DFT results

lutetium manganese oxide LuMnO$_3$ (P6$_3$cm, no. 185) | rVV10 | volume: 12.2 Å³/atom [experiment: volume 11.98 Å³/atom (diffraction)]
barium ruthenium oxide Ba$_4$Ru$_3$O$_{10}$ (Cmce, no. 64) | AM05 | volume: 14.4 Å³/atom
orthorhombic ZnGeN2 (Pna21) | vdW-DF3-opt2 | volume: 11.5 Å³/atom [experiment: volume 11.40 Å³/atom (diffraction)]
SrFe12O19 (P63/mmc) | revPBE+D3 (remark: D3 may have made this false) | volume: 10.6 Å³/atom [experiment: volume 10.39 Å³/atom (diffraction)]